According to LDA, h-magnesium monoxide (+0.75% uniaxial strain along [0001]) has a V/N of 10.7 Å3/atom. When unstrained MgO (Fm-3m) is measured, the volume is 9.34 Å³/atom (300 K, diffraction).
According to LDA, NiCu in Pmma (remark: doubtful) has a density of states within about 0.4 eV of the Fermi energy of 1.098 states/eV per atom.
According to MACE-MPA-0 (machine-learned potential), platinum diarsenide (PtAs₂) in Pa3̄ has a Voigt–Reuss–Hill shear modulus of 71.36 GPa, an E_Hill of 183.3 GPa, a C11 of 261.7 GPa, a C12 of 81.19 GPa, a C44 of 60.95 GPa and a Poisson's ratio from the Hill-averaged bulk and shear moduli of 0.284.
According to PBEsol, TaNb5C3N3 in Cm has a density of states within about 0.4 eV of the Fermi energy of 0.386 states/eV per atom.
At the PBEsol level, HfSi₂N₄ in R3m (remark: doubtful) shows a unit-cell parameter c of 14.91 Å.
According to SevenNet-0 (machine-learned potential), ordered ZnSe₀.₇₅Te₀.₂₅ in Cm (remark: without LO-TO splitting) has a highest Γ-point phonon frequency of 186 1/cm.
According to PBE, ordered Cd₀.₂₅Zn₀.₇₅O in Cm has a V/N of 13.5 Å3/atom.
At the rigid-ion Morse (force field) level, SnGe₂O₆ in C2 shows a lowest optical phonon frequency at Γ (imaginary shown as negative) of 76.45 1/cm.
At the r2SCAN level, ZrTaC₂ in P4/mmm (+6.75% shear strain between [001] and [110]) shows a lowest optical phonon frequency at Γ (imaginary shown as negative) of 174.1 1/cm.
At the rigid-ion Morse (force field) level, Ba₂TiSnO₆ in P4/mmm (+1.5% uniaxial strain along [100]) shows a V/N of 13.5 Å3/atom.
According to HSE03, Sc₂LuAlO₆ in R3 has a computed minimum direct energy gap of 6.100 eV.
At the PET-MAD-S 1.6 (machine-learned potential) level, Ga₂AlSbAs₂ in Cm (-2% biaxial strain in the (001) plane) shows a V/N of 24.1 Å3/atom.
According to PBEsol, B2 CoTi in Pm3̄m has a magnetic moment per atom of 0.37 μB/atom.
According to r2SCAN, Co₃Ag in Pmmm (+1.5% biaxial strain in the (001) plane) has a magnetic moment per atom of 1.43 μB/atom.
According to LDA, dihydrogen monoxide (H₂O) in P4₂nm has a computed minimum direct energy gap of 5.578 eV. In the lab, H2O (ice, P63/mmc) shows an optical gap of 7.4 eV (ultraviolet absorption edge).
At the r²SCAN+D3(BJ) level, bcc elemental magnesium shows a Poisson's ratio from the Hill-averaged bulk and shear moduli of 0.356. Experimentally, Mg (P63/mmc) has a Poisson's ratio of 0.28 (polycrystal, 293 K).